{"compound": "NpAs", "space_group": "Fm-3m", "method": "the Hubbard-I limit (on PBEsol, with multiplets scaled as the lanthanides' are)", "f ion's valence in the Hubbard-I limit": 3, "energy to bring an electron from the filled bands into the f shell, in the Hubbard-I limit [eV]": 4.4}
{"compound": "RbPrSe2", "space_group": "R-3m", "method": "the Hubbard-I limit (on PBEsol, with multiplets scaled to measurement)", "f ion's valence in the Hubbard-I limit": 3, "energy to bring an electron from the filled bands into the f shell, in the Hubbard-I limit [eV]": 3.6}
{"compound": "Cs₂EuBr₄", "space_group": "I4/mmm", "method": "the Hubbard-I limit (on PBEsol, with multiplets scaled to measurement)", "f ion's valence in the Hubbard-I limit": 2}